Calculated properties

DFT-r2SCAN predicts that tetragonal Zr<sub>8</sub>MgAl in No. 83 has a volume per atom of 22.3 A^3/atom.
DFT (LDA) gives Ge2SSe2Te in P3m1 a volume per atom of 21.4 A^3/atom.
DFT (LDA) predicts that trigonal Na<sub>2</sub>SrS<sub>2</sub> in No. 164 has a volume per atom of 23.1 A^3/atom.
PET-OMAD-S (machine-learned potential) predicts that hexagonal NbPt<sub>2</sub> in No. 191 (external pressure of 12 GPa) has a volume per atom of 15.1 A^3/atom. In experiments on NbPt2 (Immm) at ambient pressure, the volume is 15.60 Å³/atom (diffraction).
MACE-MPA-0 (machine-learned potential) gives orthorhombic BaCaAg<sub>2</sub>Sn<sub>2</sub> in No. 44 (-1.5% (100) biaxial strain) a volume per atom of 27.7 A^3/atom.
r2SCAN+rVV10 predicts that hexagonal NiIn in No. 194 has a volume per atom of 17.1 A^3/atom.
DFT-r2SCAN gives tetragonal Y<sub>2</sub>InCu<sub>3</sub> in No. 99 a volume per atom of 19.3 A^3/atom.
HSE03 predicts that L12 Fe<sub>3</sub>Ga (-2% (001) biaxial strain) has a volume per atom of 13.0 A^3/atom. As measured, unstrained Fe3Ga (Pm-3m) has a volume of 12.67 Å³/atom (diffraction).